1. MoS2, sheet, +1.5% uniaxial strain along a shortest lattice vector: PET-OMat-S (machine-learned potential) (remark: without LO-TO splitting) ω_max(Γ) 458 cm-1
2. Ni2PdCo2 (R-3m): r²SCAN magnetic moment per atom 1.1 Bohr magnetons per atom
3. GdCo4B4 (P42/nmc): GGA-PBE lattice parameter along the a axis 5.017 Å, c lattice constant 7.005 Å, mass density 8.217 g/cm^3, mean distance to the closest neighbouring atom 2.007 Å, min. Co–1NN distance 2.053 Å, maximum first-shell Co–neighbour separation r_max 2.109 Å [measured: a = 5.043, c = 7.049 Å (298 K)]
4. TaYO4 (P-4m2), under 12 GPa: GW (G0W0@PBE) theoretical direct gap E_g,dir 4.044 eV [measured: TaYO4 (C2/c) at ambient pressure: band gap 5.0 eV (transmittance)]
5. ordered In0.5Ga0.5AlO3 (Cm), -3% isotropic strain within the (010) plane: LDA electron effective mass m* 0.31 m₀
6. AlGa2AsSb2 (P3m1): GGA-PBEsol V/N 27 A^3/atom
7. BiSbSe2 (P3m1), on the lattice of BiSbTe2: PBE+D3(BJ) mean distance to the closest neighbouring atom 2.945 Å, average Se-site bond length (first coordination sphere) 3.092 Å
8. Y2Ga3AlN6 (Cm): HSE06 theoretical E_g 2.8 eV
9. ordered Ge0.75Si0.25 (Cm), -1.5% isotropic strain within the (001) plane: GGA-PBEsol maximum first-shell Ge–neighbour separation r_max 2.456 Å, lattice strain perpendicular to the (001) planes 0.968 %
10. ZnSn2CuO4 (P4mm), under 4 GPa: rVV10 theoretical E_g 0.0 eV
11. Ru2BaP2 (I4/mmm), at the lattice parameters of BaRu2As2: revPBE theoretical E_g 0.0 eV
12. Pd2PbO3 (Cmmm), under 4 GPa: r²SCAN maximum first-shell Pb–neighbour separation r_max 2.707 Å, volume change -4.746 %